Calculated properties

Formula	Space group	Case	Method	Volume [Å³/atom]	observed
intermetallic Co₂CuAl	P3m1	-	DFT-PBE	12	-
V₂O₅ (vanadium oxide)	I4/mmm	-	DFT-PBE	15	V2O5 (Pmmn): volume = 12.80 Å³/atom (292 K, diffraction)
VTiNbO₆ (vanadium titanium niobium oxide)	Cm	+3% biaxial strain in the (001) plane	MACE-MPA-0 (machine-learned potential)	12	-
Fe₂In₂CSe	P4mm	+1.6% biaxial strain in the (001) plane	DFT-PBEsol	18	-
intermetallic Ti₂CuAl	P4/mmm	+0.5% biaxial strain in the (001) plane	DFT-r2SCAN	15	-
Cu₂BiSb (copper bismuth antimonide)	P6̄m2	-3% biaxial strain in the (0001) plane	DFT-PBE	20	-
GeBiSbS₄	R3m	-	rev-vdW-DF2	23	-
intermetallic ZrTa	Cmmm	-	EAM (force field)	20	-
intermetallic ZrNb₂Mo₃Co₇	R3m	-	SevenNet-l3i5 (machine-learned potential)	13	-
InBNP	P3m1	at 12 GPa	PET-OMat-S (machine-learned potential)	13	-
NaKGeAs₂	Ima2	-0.5% biaxial strain in the (001) plane	WC	28	-
L12 AgPt3	Pm-3m	-4.5% uniaxial strain along [001]	DFT-r2SCAN	16	unstrained AgPt3 (Pm-3m): volume = 14.83 Å³/atom (diffraction)
ScLaSi₂O₇	C2	at 8 GPa	DFT-PBEsol	12	-
GeSiO4	I-4	-2% biaxial strain in the (001) plane	DFT-PBEsol	15	-
Ga₃InTeSe₃	P3m1	at 3 GPa	PBE+D3(BJ)	25	-
CaZnO₂ (calcium zinc oxide)	R3m	R3m order with 38% unlike pairs	rigid-ion Morse (force field)	11	-
SnCuPF	P4/mmm	-	DFT-PBEsol	17	-
HfVN₂ (hafnium vanadium nitride)	P6̄m2	-	DFT-r2SCAN	12	-
Ba2HfTe4	I4/mmm	-	MACE-MPA-0 (machine-learned potential)	39	-
hcp Li	P63/mmc	-	DFT-PBEsol	20	volume = 21.34 Å³/atom (78 K, diffraction)
Hf3TiO8	Amm2	-	SevenNet-l3i5 (machine-learned potential)	11	-
AlGaAsP	Pm	-1.5% uniaxial strain along [010]	GFN1-xTB (tight binding)	22	-
WMo3N2	C2/m	-	DFT-r2SCAN	12	-
Na₃SbO₄	P4̄3n	-	DFT-r2SCAN	15	Na3SbO4 (P2/c): volume = 12.21 Å³/atom (diffraction)
Cs4Au6S5	P31m	+4.5% biaxial strain in the (0001) plane	DFT-PBEsol	34	unstrained Cs4Au6S5 (P31m): volume = 32.04 Å³/atom (diffraction)
2H-WSSe	P63mc	+2% biaxial strain in the (0001) plane	optB88-vdW	20	-
NaI	Cmmm	-	PBE+D3(BJ)	33	NaI (Fm-3m): volume = 33.90 Å³/atom (diffraction)
Ni₄SeTe₃	P6̄m2	-	AM05	17	-
TiZr₂O₆ (titanium zirconium oxide)	Immm	-	DFT-PBE	11	-
SnSi₉ (tin silicide)	I4̄	-	GFN1-xTB (tight binding)	23	-
Li4H4SeSO10	P1	+0.5% uniaxial strain along [100]	PET-MAD-S 1.6 (machine-learned potential)	11	-
PbCdSSe	Pmm2	-	LAK	34	-